First-principles data

[DFT-PBEsol] CdZn2SeTe2 [P2, no. 3], uniaxial [010] strain of -1.2%: lowest optical phonon at the zone centre (negative if imaginary) = 23.34 cm⁻¹
[rev-vdW-DF2] SnSiGe2 [R3m, no. 160], under biaxial strain of +3% in the (0001) plane, other dimensions fixed: density of states within about 0.2 eV of the Fermi level = 0.078 states/eV per atom, energy relative to the unstrained cell = 18.94 meV/atom, mean in-plane stress, positive in tension = 3.681 GPa
[DSH] 9R-ZnS [R3m]: calculated band gap = 3.94 eV [experiment: ZnS (sphalerite, F-43m): band gap 3.6 eV]
[DFT-PBEsol] L12 Pt3Mg (remark: without LO-TO splitting): highest zone-center phonon = 284 cm-1
[DFT-HSE06] Ir3Ga [P4/mmm, no. 123]: density of states within about 0.2 eV of the Fermi level = 0.559 states/eV per atom, mean Fermi velocity = 5.799 10⁵ m/s
[r2SCAN+D3(BJ)] CaYC4 [Cmmm], +3% uniaxial strain along [001], other dimensions held: density of states within about 0.2 eV of the Fermi level = 0.148 states/eV per atom, energy relative to the unstrained cell = 6.543 meV/atom, uniaxial stress, positive in tension = 4.520 GPa
[DFT-PBEsol] AgTlSe [Pnma]: lowest optical phonon at the zone centre (negative if imaginary) = 22.89 cm⁻¹
[MACE-MPA-0 (machine-learned potential)] YAlN2 [P3m1, no. 156] (remark: without LO-TO splitting): highest zone-center phonon = 653 cm-1
[DFT-PBEsol] K2SnH6 [P-3m1, no. 164] (remark: doubtful): static dielectric constant = 9.0
[PET-MAD-S 1.6 (machine-learned potential)] Ga2At3 [I41/amd, no. 141], under biaxial strain of +1.5% in the (110) plane, other dimensions fixed: energy relative to the unstrained cell = 2.371 meV/atom, mean in-plane stress, positive in tension = 0.654 GPa
[DFT-PBEsol] Zr2TiCu [P4/mmm, no. 123] (remark: without LO-TO splitting): highest zone-center phonon = 239 cm-1
[DFT-PBEsol] ZrCu4Al [F-43m, no. 216]: Drude plasma energy (mean over directions) = 3.825 eV, resistivity times mean free path, ρλ (mean over directions) = 12.87 10⁻¹⁶ Ω m², Poisson's ratio (Hill average) = 0.354, longitudinal speed of sound in a polycrystal = 5.336 km/s, transverse speed of sound in a polycrystal = 2.536 km/s, elastic Debye temperature = 356.1 K
[PET-OMat-S (machine-learned potential)] Ni3Ge [P63/mmc, no. 194], uniaxial [1-100] strain of +1.2% (remark: without LO-TO splitting): highest zone-center phonon = 292 cm-1
[DFT-HSE06] GeSn5C2 [P3m1]: density of states within about 0.2 eV of the Fermi level = 0.311 states/eV per atom
[DFT-HSE06] Ba2AsCl [P4/mmm, no. 123]: calculated smallest direct gap = 0.397 eV
[DFT (LDA)] TiNH [F-43m, no. 216], +3% shear deformation between [001] and [110]: lowest optical phonon at the zone centre (negative if imaginary) = 180.8 cm⁻¹
[BEEF-vdW] LuScSi2O7 [C2, no. 5]: electron effective mass = 2.69 m_e
[DFT-PBEsol] Mg2PtSi2 [P4/mbm]: formation energy = -0.52 eV/atom
[WC] Lu2O2S (lutetium oxysulfide) [P-3m1, no. 164] (remark: doubtful: it includes the strain energy of another functional's geometry): formation energy = -3.21 eV/atom
[DFT-PBEsol] InGeGaTe3 [I4mm, no. 107], +1% (100) biaxial strain: volume = 27.1 Å³/atom
[DFT (LDA)] Ba2Fe2OSe2F2 [I4/mmm]: density of states within about 0.2 eV of the Fermi level = 0.528 states/eV per atom, spin polarisation near the Fermi level = -51.76 %, largest spin moment on one atom = 3.313 μB
[DFT-PBEsol] TiTaGaC [P-3m1], -1.5% biaxial strain in the (0001) plane: volume = 13.4 Å³/atom
[DFT-r2SCAN] Na2PbI4 [Cmmm], +2.4% biaxial strain in the (001) plane, other dimensions held: energy relative to the unstrained cell = 3.474 meV/atom, mean in-plane stress, positive in tension = 0.553 GPa
[RS-DDH] AlSe [C2/m]: calculated smallest direct gap = 3.061 eV
[DFT-r2SCAN] MnBeZn2O4 [I-42m, no. 121] (remark: without LO-TO splitting): highest zone-center phonon = 664 cm-1
[revM06] In5As4Sb [I-4], +1.2% shear strain between [001] and [110] (remark: doubtful: the step to a band edge, which was taken from another method's bands, may not hold here): calculated smallest direct gap = 1.534 eV
[DFT-r2SCAN] Hf4TaW3Si4 [I-42m, no. 121]: volume = 17.0 Å³/atom
[DFT-PBEsol] MoNb [Fd-3m, no. 227]: volume = 16.2 Å³/atom
[DFT-HSE06] Ti2IrSi2 [P4/mbm, no. 127]: calculated band gap = 0.00 eV
[r2SCAN+D3(BJ)] 2H-tungsten diselenide [P63/mmc, no. 194], uniaxial [0001] strain of -3%: lattice constant a = 3.305 Å, lattice constant c = 12.68 Å, density = 9.460 g/cm³, mean distance to the nearest neighbour = 2.528 Å, shortest distance from W to its first shell of neighbours = 2.528 Å, longest distance from W to its first shell of neighbours = 2.528 Å [experiment: unstrained WSe2 (2H, P63/mmc): density 9.35 g/cm³; unstrained WSe2 (P63/mmc): a = 3.286 Å (synchrotron powder XRD)]
[MACE-MPA-0 (machine-learned potential)] LaGaSe2 [P21, no. 4], +1% (001) biaxial strain: energy relative to the unstrained cell = 1.734 meV/atom, mean in-plane stress, positive in tension = 1.074 GPa
[DFT-r2SCAN] Mo3WO8 [Pm-3m, no. 221]: largest spin moment on one atom = 1.408 μB